Computed values

As measured, unstrained ZnS (hexagonal, P63mc) has a = 3.814, c = 6.258 Å. As measured, unstrained ZnS (wurtzite 2H, P63mc) has a density of 4.09 g/cm³ (X-ray density). DFT-PBE gives wurtzite zinc(II) sulfide (space group P63mc) (-2.4% biaxial strain parallel to (11-20)) a lattice constant a of 3.798 Å, a lattice constant c of 6.156 Å, a density of 4.117 g/cm³, a mean distance to the nearest neighbour of 2.331 Å, a shortest distance from S to its first shell of neighbours of 2.331 Å and a longest distance from S to its first shell of neighbours of 2.346 Å. In the lab, unstrained Cu2HgSnSe4 (tetragonal, I-42m) shows a density of 6.514 g/cm³ (calculated from lattice parameters, X-ray). DFT-PBE gives kesterite Cu2HgSnSe4 (+1% biaxial strain parallel to (001)) a lattice constant a of 5.939 Å, a lattice constant c of 11.70 Å, a density of 6.132 g/cm³, a mean distance to the nearest neighbour of 2.499 Å, a shortest distance from Cu to its first shell of neighbours of 2.434 Å and a longest distance from Cu to its first shell of neighbours of 2.461 Å. DFT-PBEsol gives Sr3AsSb (space group Pm-3m) (at 2 GPa) a lattice constant a of 5.649 Å, a density of 4.232 g/cm³, a mean distance to the nearest neighbour of 3.059 Å, a shortest distance from Sb to its first shell of neighbours of 3.995 Å, a longest distance from Sb to its first shell of neighbours of 3.995 Å and a change in volume of -5.458 %. Measurements on TmZrSb (I4/mmm) find a = 4.174 Å (powder X-ray diffraction). DFT-PBEsol predicts that TmZrSb (space group I4/mmm) has a lattice constant a of 4.271 Å, a lattice constant c of 16.31 Å, a density of 8.529 g/cm³, a mean distance to the nearest neighbour of 3.051 Å, a shortest distance from Tm to its first shell of neighbours of 3.092 Å and a longest distance from Tm to its first shell of neighbours of 3.159 Å.